Benchmark for triclinic RuP4

Density: calculated: HSE06 4.861 g/cm³; PBEsol 4.878 g/cm³; LDA 4.951 g/cm³; r2SCAN 4.79 g/cm³; r2SCAN+rVV10 4.82 g/cm³; PBE 4.739 g/cm³ | measured: 4.84 g/cm³ (h (triclinic), 298 K, X-ray density)
Volume: calculated: optB86b-vdW 15.66 Å³/atom; MACE-MPA-0 (machine-learned potential) 15.61 Å³/atom; PBEsol 15.32 Å³/atom; rVV10 16.27 Å³/atom; HSE06 15.37 Å³/atom; r2SCAN+rVV10 15.51 Å³/atom; PBE0 15.37 Å³/atom; PBE 15.77 Å³/atom; vdW-DF3-opt2 15.64 Å³/atom; r2SCANh 15.48 Å³/atom; BLYP 16.72 Å³/atom; r2SCAN+D3(BJ)-ATM 15.45 Å³/atom; LDA 15.08 Å³/atom; r2SCAN 15.61 Å³/atom | measured: 15.44 Å³/atom (diffraction)
Band gap: calculated: SCAN 1.45 eV; r2SCAN+D3 1.32 eV; r2SCAN's gap plus its shift to 300 K, by r2SCAN's harmonic phonons, and in part a learned potential's expansion of a structure that it relaxed and DFT didn't, on the r2SCAN structure 1.14 eV; r2SCAN with its own U and V, on the r2SCAN structure 1.67 eV; r2SCAN0, on the r2SCAN structure 2.75 eV; MS2 1.63 eV; mBJ 1.48 eV; PBE 1.08 eV; PBEsol 1.04 eV; mTASK, on the r2SCAN structure 1.62 eV; LAK, on the r2SCAN structure 1.57 eV; GW (G₀W₀@r2SCAN) 1.63 eV; LDA 1.05 eV; r2SCAN 1.31 eV | measured: 0.64 eV (h, triclinic, powder, 400 to 550 K, thermal gap, twice the resistivity activation energy, resistivity vs temperature)